Cd4TeS3 (P-43m), +2.4% uniaxial strain along [111] | DFT (LDA) (remark: without LO-TO splitting) | ω$_{max}$(Γ): 272 cm-1
orthorhombic WTiO$_4$ (Cmmm) | DFT-PBE | cell volume per atom: 11.1 Å^3/atom
orthorhombic ordered BiSc$_2$In$_{0.5}$Ga$_{0.5}$N$_4$ (Cmmm) | SevenNet-0 (machine-learned potential) | bulk modulus B: 184 GPa
orthorhombic LiAuS$_2$ (Pnnm) | mBJ (remark: doubtful) | directional harmonic mean hole mass ⟨1/m$_h$*⟩⁻¹: 1.790 m0
orthorhombic VOSe (Cmmm) | DFT-PBEsol | a: 6.411 Å | lattice parameter b: 8.906 Å | cell length c: 2.923 Å | crystallographic density D$_x$: 5.808 g/cc | mean nearest-neighbor separation: 2.098 Å | smallest first-neighbour distance of selenium: 2.422 Å
AlB2-type niobium diboride | PET-OMat-S (machine-learned potential) (remark: without LO-TO splitting) | ω$_{max}$(Γ): 767 cm-1
Mg2SiGeO6 (Cm) | DFT-PBEsol | formation enthalpy: -2.55 eV/atom
rhombohedral Ga$_7$P$_5$As$_2$ (R3m), (10$\bar{1}$0) biaxial strain, ε$_∥$ = +3%, ε$_⊥$ = 0 | DFT-PBE | mean nearest-neighbor separation: 2.435 Å | smallest first-neighbour distance of phosphorus: 2.427 Å | largest P–ligand distance in the first coordination shell: 2.458 Å
InAlSb2 (P-4m2), -1% biaxial strain in the (110) plane | revPBE | calculated band gap: 0.62 eV
monoclinic ordered In$_{0.5}$Al$_{1.5}$O$_3$ (Cm), +1.6% (010) biaxial strain | DFT-r2SCAN | largest O–ligand distance in the first coordination shell: 2.190 Å | strain along the (010) plane normal: -0.844 %
Al2S2Se, sheet | DFT-PBEsol | ionization potential (IP): 4.08 eV
γ-TiAl (P4/mmm) | DFT-PBEsol | lowest optical phonon frequency at Γ (imaginary shown as negative): 270.7 cm-1
tetragonal ZnSn$_3$O$_4$ (P4mm) | rev-vdW-DF2 | a: 3.869 Å | cell length c: 9.450 Å | crystallographic density D$_x$: 5.700 g/cc | mean nearest-neighbor separation: 2.157 Å | smallest first-neighbour distance of oxygen: 2.007 Å | largest O–ligand distance in the first coordination shell: 2.266 Å
tetragonal Tc$_2$Al (I4/mmm), -0.75% uniaxial deformation along [001] | PET-OMAD-S (machine-learned potential) | lowest optical phonon frequency at Γ (imaginary shown as negative): 263.4 cm-1
Y2BiSbO7 (Imma), +1.8% shear strain between [001] and [010] | DFT-PBE | calculated band gap: 2.75 eV
tetragonal Zn$_3$SeTe$_2$ (I$\bar{4}$m2) | B3LYP | calculated band gap: 2.38 eV
tungsten ditelluride, freestanding sheet | DFT-PBEsol (remark: without LO-TO splitting) | ω$_{max}$(Γ): 249 cm-1
rhombohedral ordered Sn$_{0.2}$Si$_{0.8}$C (R3m) | LAK | directional harmonic mean hole mass ⟨1/m$_h$*⟩⁻¹: 0.625 m0
A-lanthanum oxide | rSCAN | calculated band gap: 4.26 eV [experiment: band gap 6.0 eV]
orthorhombic CSi$_5$ (Cmc2$_1$) | DFT (LDA) | cell volume per atom: 17.2 Å^3/atom
hexagonal molybdenum phosphide (P$\bar{6}$m2), -1.5% (0001) biaxial strain | DFT-r2SCAN | electronic density of states near the Fermi level (within about 0.2 eV): 0.342 states/eV per atom | Fermi velocity averaged over the Fermi surface: 6.848 10⁵ m/s | E$_{strain}$: 8.525 meV per atom | mean in-plane normal stress in the tension-positive convention: -6.410 GPa
hexagonal Co$_6$TiSiGe$_5$ (P6mm), +1.5% uniaxial deformation along [0001] | DFT-PBEsol | a: 4.904 Å | cell length c: 7.730 Å | crystallographic density D$_x$: 8.175 g/cc | mean nearest-neighbor separation: 2.426 Å | smallest first-neighbour distance of silicon: 2.525 Å | largest Si–ligand distance in the first coordination shell: 2.570 Å
rhombohedral copper cobaltite (R3m), +1% uniaxial deformation along [0001] | DFT-PBEsol | calculated band gap: 0.00 eV [experiment: unstrained CuCo2O4 (spinel, Fd-3m): optical gap 1.38 eV (powder, direct transition, 32 nm crystallites, diffuse reflectance)]
CdCl2, sheet | DFT-HSE06 | ionization potential (IP): 9.00 eV
ScTaP2 (P3m1) | DFT-PBEsol | electronic density of states near the Fermi level (within about 0.4 eV): 0.329 states/eV per atom | energy difference ΔE with respect to the P$\bar{6}$m2 arrangement having 30% dissimilar-atom pairs: 13.65 meV per atom
Sr3Pb3Nb4S16 (C2/m) | DFT (LDA) (remark: doubtful: it includes the strain energy of another functional's geometry) | formation enthalpy: -1.08 eV/atom
Ga4PAs3 (Pc), +2% biaxial strain in the (010) plane | DFT-PBEsol | cell volume per atom: 22.6 Å^3/atom
trigonal lanthanum scandate (P3m1) | MACE-MPA-0 (machine-learned potential) (remark: without LO-TO splitting) | ω$_{max}$(Γ): 621 cm-1
orthorhombic NbMo (Cmmm) | BLYP (remark: without LO-TO splitting) | ω$_{max}$(Γ): 221 cm-1
indium phosphide | PBE+D3(BJ) | cell volume per atom: 25.4 Å^3/atom [experiment: volume 25.03 Å³/atom (diffraction)]
orthorhombic ordered PdGe$_{0.5}$Si$_{0.5}$ (Pmc2$_1$) | PET-OMat-S (machine-learned potential) | polycrystalline shear modulus in the Voigt-Reuss-Hill approximation: 45.15 GPa | Young's modulus E in the Hill approximation: 121.7 GPa
ZrSi3Ge4 (Pm) | DFT-PBE | Zr-site bond length averaged over the 4 nearest neighbours: 2.807 Å